When a neutral Cd-on-Te antisite (next to 4 Cd) in Mg3Cd3Se4Te2 (P3m1) (48-atom cell, from the pure elements) is calculated with PBEsol, the formation energy E_f is 2.8 eV. When Sb2SeTe2 (C2/m, No. 12) is calculated with PET-OMAD-S+D3(BJ) (machine-learned potential), the mean atomic volume is 28 Å^3/atom. As measured, Sb2SeTe2 (R-3m) has a volume of 30.32 Å³/atom (302 K, diffraction). We ran CHGNet 0.3.0 (machine-learned potential) on the (001) surface of TaNiB (Cmcm) (6.1 Å film) and found that its surface energy σ is 2.1 J/m². When CMgN2 (F222, No. 22) is calculated with PBEsol, the crystallographic density D_x is 1.913 g/cc, the mean NN distance is 1.438 Å and the average distance between Mg and its 4 nearest neighbours is 2.059 Å. When Nb4S7Se (P3m1, No. 156) is calculated with r²SCAN-L (remark: doubtful: it includes the strain energy of another functional's geometry), the heat of formation is -1.1 eV atom⁻¹. We ran PBEsol on Br replacing F in a sheet of CuF3 (substituted fraction x = 1/24) (remark: doubtful) and found that its E_vac − E_VBM is 9.0 eV. We ran vdW-DF-cx on a neutral Co vacancy (next to 4 Al, 4 Co, 3 Ni and 1 Pt) in Co4PtNiAl2 (C2/m) (32-atom cell) and found that its density of states N(E) averaged over approximately E_F ± 0.4 eV is 1.138 states/eV per atom, its spin polarization around the Fermi energy is -48.86 %, its cell spin magnetic moment is 20.14 Bohr magnetons and its highest spin magnetic moment among all atomic sites is 1.324 Bohr magnetons. We ran r2SCAN on Hf replacing Ti (site 2 of 2) in Ca3LaO12Ti4 (Pm, No. 6) (substituted fraction x = 1/8) and found that its density of states N(E) averaged over approximately E_F ± 0.4 eV is 0.230 states/eV per atom. We ran LDA on GeKTe3(001) surface (P-1, No. 2) (thickness t = 13.0 Å) (remark: doubtful: it includes the strain energy of another functional's geometry) and found that its surface energy σ is 0.3 J/m². We ran BLYP on Sc substituting for Ti in Hf2TiSiC4 (P3m1) (1 in 4) (remark: doubtful: it includes the strain energy of another functional's geometry) and found that its energy of substitution is 1.0 eV. We ran AM05 on RhTa5 (P4/mmm, No. 123) and found that its density of states N(E) averaged over approximately E_F ± 0.4 eV is 0.832 states/eV per atom. When an ultrathin sheet of HfS4Sn (P21/m, No. 11) (2 monolayers) is calculated with rev-vdW-DF2, the cleavage energy E_cl is 0.3 J/m². When Ga12Mn(001) surface (Im-3, No. 204) (thickness t = 7.5 Å) is calculated with r2SCAN, the magnetic moment per atom is 0.3 μ_B/atom. We ran PBEsol on HgS2Zn(010) surface (Pmc21, No. 26) (thickness t = 20.7 Å) and found that its E_vac − E_VBM is 5.7 eV. We ran r2SCAN on Ag replacing Ni in Al9BaNi2 (P6/mmm, No. 191) (substituted fraction x = 1/4) and found that its energy of substitution is 2.8 eV. We ran PBEsol on Co6Si6Ti (P6/mmm, No. 191) and found that its elastic stiffness constant C13 is 131.1 GPa, its elastic stiffness constant C33 is 507.7 GPa, its elastic stiffness constant C44 is 132.5 GPa, its highest spin magnetic moment among all atomic sites is 0.241 Bohr magnetons, its VRH Poisson's ratio is 0.235 and its longitudinal sound speed in the polycrystalline material is 8.062 km s⁻¹.